DFT results

Crystal, Space group, System, Method, Remark, Result, measured
rhombohedral Bi1 Ca1 O3, R-3, -, DFT (r2SCAN), -, length of lattice vector a 5.958 Å; c 14.75 Å; theoretical density 6.528 g/cc; mean distance to the closest neighbouring atom 2.187 Å, -
Au3BiO6, Cmmm, -, DFT-PBEsol, -, density of electronic states g(E) within roughly 0.2 eV on either side of the Fermi level 0.520 states/eV per atom, -
hexagonal La1 Ni1 Sb1, P63/mmc, -, DFT (r2SCAN), -, density of electronic states g(E) within roughly 0.2 eV on either side of the Fermi level 0.423 states/eV per atom, -
trigonal B2 In1 P2 Sb1, P3m1, using the GaB2P2Sb cell parameters, hybrid DFT (HSE06), -, density of electronic states g(E) within roughly 0.2 eV on either side of the Fermi level 0.064 states/eV per atom, -
orthorhombic Hf1 O6 Si2, C222, 5 GPa, PET-OMat-S (machine-learned potential), -, atomic volume 16.4 Å³ per atom, -
Sr2Zn4Ga3Sn, P-4m2, -1.2% biaxial strain in the (110) plane, DFT (r2SCAN), -, length of lattice vector a 4.395 Å; c 10.82 Å; theoretical density 6.080 g/cc; mean distance to the closest neighbouring atom 2.712 Å; distance from strontium to the closest atom in its first coordination shell 3.312 Å; longest Sr bond length in the first coordination shell 3.573 Å, -
YLuSb, P4/nmm, -, PET-MAD-S 1.6 (machine-learned potential), -, lowest optical phonon frequency at Γ (imaginary shown as negative) 68.30 cm-1, -
CdSiN2, R-3m, -, MACE-MPA-0 (machine-learned potential), -, atomic volume 16.1 Å³ per atom, -
tetragonal As4 Hg1 Mg1 Pb2, I-4, -, MACE-MPA-0 (machine-learned potential), -, VRH shear modulus G 9.18 GPa; E_VRH 25.73 GPa; elastic constant C11 49.58 GPa; elastic constant C12 38.39 GPa; elastic constant C13 40.31 GPa; elastic constant C33 57.08 GPa, -
orthorhombic As1 Mo1 P1, Pca21, biaxially strained by +2% in the (001) plane, PET-MAD-S 1.6 (machine-learned potential), -, atomic volume 16.6 Å³ per atom, -
ordered SnSe0.5Te0.5, -, "nanosheet, biaxial in-plane strain ε = -1%", DFT (LDA), -, conduction band minimum below the vacuum level 3.73 eV, -
trigonal S3 Sr1 Y2, P-3m1, "P3m1 ordering, 33% unlike pairs", hybrid DFT (HSE06), doubtful: it includes the strain energy of another functional's geometry, ΔE relative to the P-3m1 ordered structure (33% unlike pairs) 5.557 meV per atom, -
rhombohedral Al4 Nb1 Ni2 Pt1, R3m, -, SevenNet-0 (machine-learned potential), -, atomic volume 13.9 Å³ per atom, -
LaSc3O6, Imm2, -, DFT-PBEsol, -, formation energy per atom -3.55 eV/atom, -
monoclinic C5 Mo2 Ta2 Zr1, C2/m, -, DFT (r2SCAN), -, distance from zirconium to the closest atom in its first coordination shell 2.271 Å; longest Zr bond length in the first coordination shell 2.299 Å, -
zincblende GaSb, -, -, DFT (LDA), -, atomic volume 27.6 Å³ per atom, -
tetragonal Ir1 Ti3, P4/mmm, -, DFT (LDA), -, transverse sound velocity vt of the polycrystalline aggregate 2.766 km s⁻¹; θD from elastic constants 376.9 K, "Ir1 Ti3 (Pm-3n): Debye temperature = 238 K (calorimetric, specific heat)"
monoclinic Cd3 Mg1 S1 Se1 Te2, Cm, -, hybrid DFT (HSE06), -, formation energy per atom -0.81 eV/atom, -
trigonal Hf1 Nb1 S1 Te3, P3m1, -, RPA@r²SCAN, -, formation energy per atom -0.81 eV/atom, -
W, Fd-3m, +2.25% biaxial strain in the (001) plane, vdW-DF3-opt2, -, atomic volume 16.7 Å³ per atom, "unstrained W (Im-3m): volume = 15.85 Å³/atom (298 K, diffraction)"
Nb1 S7 Se1 W3, -, nanosheet, DFT (r2SCAN), -, density of electronic states g(E) within roughly 0.2 eV on either side of the Fermi level 0.298 states/eV per atom, -
AlGaSe2Te, R3m, -, r²SCAN+D3(BJ), doubtful, reciprocal of the direction-averaged inverse hole effective mass 0.453 mₑ, -
hexagonal Fe1 In5 Y3, P-62m, -, WC, not the ground state, density of electronic states g(E) within roughly 0.2 eV on either side of the Fermi level 0.800 states/eV per atom; spin polarization near EF -58.07 %; largest single-site spin moment (m_max) 1.785 μ_B, -
CdZn2BiSb, P-3m1, -, DFT (LDA), -, density of electronic states g(E) within roughly 0.2 eV on either side of the Fermi level 0.348 states/eV per atom, -
trigonal F6 Li2 Sn1, P321, -, DFT-PBEsol, -, average electron effective mass 0.78 mₑ, -
trigonal Au2 Ca1 Ga2 Sr1, P-3m1, uniaxially strained by -1% along [0001], PET-OMAD-S (machine-learned potential), -, atomic volume 22.4 Å³ per atom, -
monoclinic Al1 B1 Ga1 Sb3, Cm, -, PET-OMAD-S (machine-learned potential), -, bulk modulus 61 GPa, -
tetragonal Cr1 O10 Si4 Zn1, P4/ncc, -, DFT (r2SCAN), -, net magnetic moment μ 0.25 μ_B/atom, -
trigonal La9 Mn2 Sn3, P-3m1, -, DFT (r2SCAN), -, "theoretical density 6.721 g/cc; mean distance to the closest neighbouring atom 2.824 Å; length of lattice vector a 7.360 Å; c 9.039 Å; ⟨dNN⟩ (Mn site, 6-fold coordination) 2.595 Å", -
cubic ordered Si0.75Sn0.25, Fm-3m, -, LAK, -, atomic volume 17.6 Å³ per atom, -
hexagonal Ga3 Pd2, P63/mmc, -, optB88-vdW, -, density of electronic states g(E) within roughly 0.2 eV on either side of the Fermi level 0.369 states/eV per atom, -
SrO, P63/mmc, -2% biaxial strain in the (11-20) plane, rigid-ion Morse (force field), -, energy relative to the unstrained structure 6.311 meV per atom; mean biaxial stress (tension positive) -2.952 GPa, -